palladium(111)/titanium dioxide (101) (anatase type) interface by r2SCAN+rVV10 with HSE06 band edges → n-type SBH 0.454 eV; vs lab value: Pd on TiO2: Schottky barrier for electrons = 0.67 eV (initial value in air, before hydrogen exposure)
arsenic(0001)/single-layer molybdenum ditelluride contact by r2SCAN+rVV10 with HSE06 band edges (remark: this method failed a lab check: a barrier's change between two contacts, against spectra) → n-type SBH 0.460 eV, p-type SBH 0.916 eV
NiGeTeO₆ (P312) by r2SCAN+U → magnetic moment per atom 0.00 μB per atom
lutetium nitride (100) on a trigonal silica(011̄1) substrate by r2SCAN+rVV10 with HSE06 band edges → valence-band offset (film minus the substrate) 3.80 eV, conduction-band offset (film minus the substrate) -3.00 eV
R-3m TlBiTe2(10-11) on P21/c ZnAs2(010) by r2SCAN+rVV10 with HSE06 band edges → valence-band offset (film minus the substrate) -0.0894 eV, conduction-band offset (film minus the substrate) -0.773 eV
I4/mmm OsAl2(101) on P-4m2 Si3Ge(112) [diamond structure (110)] by r2SCAN+rVV10 → work of separation 2.83 J/m², minimum interfacial distance 2.39 Å, potential step due to the interface dipole -0.473 eV
ScAlN₂(110) [wurtzite (10-10)] on a beryllium telluride (110) substrate by r2SCAN+rVV10 with HSE06 band edges → valence-band offset (film minus the substrate) -2.33 eV, conduction-band offset (film minus the substrate) -0.509 eV
silver(111)/X2 oxyorthosilicate-type yttrium orthosilicate (1̄11) interface by r2SCAN+rVV10 → interfacial distance 2.18 Å
film of magnesium fluoride (101) on platinum tetrafluoride (100), fit 2 by r2SCAN+rVV10 → work of separation 1.55 J/m², minimum interfacial distance 1.99 Å, potential step due to the interface dipole -3.22 eV
strontium dialuminate (110) on a silicon(100) substrate by r2SCAN+rVV10 with HSE06 band edges → valence-band offset (film minus the substrate) -3.72 eV, conduction-band offset (film minus the substrate) 0.761 eV
film of hexagonal yttrium disilicide (112̄0) on YGe₃(001) by r2SCAN+rVV10 → work of separation 1.49 J/m², minimum interfacial distance 2.46 Å, contact potential -0.287 eV
lead(II) oxide (100) on an indium monoselenide (0001) [P6₃/mmc] substrate by r2SCAN+rVV10 with HSE06 band edges → valence-band offset (film minus the substrate) 0.0731 eV, conduction-band offset (film minus the substrate) 1.85 eV
ScF3 (Pm-3m) by r²SCAN → bulk modulus K 99 GPa; vs lab value: bulk modulus = 61 GPa (290 K, neutron powder diffraction)
antimony(0001)/zircon-type yttrium orthovanadate (100) interface by r2SCAN+rVV10 (remark: this method failed a lab check: a work of adhesion's change between two substrates) → work of separation 0.320 J/m², Wad (capped at 2γ_metal) 0.320 J/m²
film of YPt₃(110) on trigonal silica(011̄1) by r2SCAN+rVV10 → minimum interfacial distance 2.19 Å
CaAgSi2 (P21/m) by r²SCAN → theoretical E_gap 0.00 eV
I41/a BaWO4(001) on Pnma BiCuS2(001) by r2SCAN+rVV10 with HSE06 band edges → valence-band offset (film minus the substrate) -2.49 eV, conduction-band offset (film minus the substrate) 2.52 eV
a-Sc₀.₆Hf₀.₄O₁.₇ on a gallium nitride substrate by r2SCAN with hybrid band edges (remark: a learned potential made the glass) → valence band offset (VBO, barrier for holes from the semiconductor into the insulator) 1.16 eV
Pt₃Si(101̄)/BaB₂Se₆(001) by r2SCAN+rVV10 with HSE06 band edges (remark: this method failed a lab check: a barrier's change between two metals on one substrate) → n-type SBH 1.44 eV, p-type SBH 1.15 eV
film of Ba₃SnO(110) on hexagonal molybdenum disulfide (0001) by r2SCAN+rVV10 (remark: this method failed a lab check: work of separation) → work of separation 0.680 J/m²
W2B (I4/mcm) by r²SCAN → magnetic moment per atom 0.00 μB per atom
film of sodium(110) on tantalum arsenide (103), fit 2 by r2SCAN+rVV10 → work of separation 1.15 J/m², minimum interfacial distance 2.88 Å, contact potential -1.94 eV
Mg₃ZnTe₄ (P4̄3m) by r²SCAN → shear modulus of elasticity 16 GPa, Young's modulus of elasticity 41 GPa
Bi(0001) on BaO(110) (rock salt structure) by r2SCAN+rVV10 with HSE06 band edges → n-type SBH 0.888 eV
film of calcium peroxide (001) on copper(I) chloride (100) by r2SCAN+rVV10 → work of separation 0.388 J/m², minimum interfacial distance 1.97 Å, potential step due to the interface dipole -1.28 eV
film of niobium pentoxide (100) on tin dioxide (100), fit 3 by r2SCAN+rVV10 → work of separation 1.55 J/m², minimum interfacial distance 2.02 Å, potential step due to the interface dipole -0.148 eV
aluminum nitride/In₀.₀₆₂₅Al₀.₉₃₇₅N heterojunction on Al₀.₃₇₅Ga₀.₆₂₅N(0001) by HSE06 with spin–orbit coupling → conduction-band offset (second layer minus the first layer) -0.431 eV, theoretical band gap Eg of the first layer 5.29 eV, theoretical band gap Eg of the second layer 4.89 eV
ZrSSe/hafnium diselenide van der Waals heterostructure by r2SCAN+rVV10 with HSE06 band edges → conduction-band offset (top layer minus the bottom layer) -0.189 eV
calcite calcium carbonate by r2SCAN+rVV10 → formation enthalpy -2.47 eV/atom; vs lab value: formation enthalpy = -289.5 kcal/mol (calcite, 298 K)
film of MgCu₂(100) on Ru₇B₃(101̄0) by r2SCAN+rVV10 → work of separation 3.80 J/m², minimum interfacial distance 2.01 Å, contact potential -0.516 eV
film of hafnium tritelluride (001) on hexagonal cadmium selenide (112̄0) by r2SCAN+rVV10 (remark: this method failed a lab check: work of separation) → work of separation 0.227 J/m²
film of cubic strontium zirconate (100) on Ag₂SiS₃(001) by r2SCAN+rVV10 → work of separation 0.670 J/m², minimum interfacial distance 2.17 Å, potential step due to the interface dipole -1.53 eV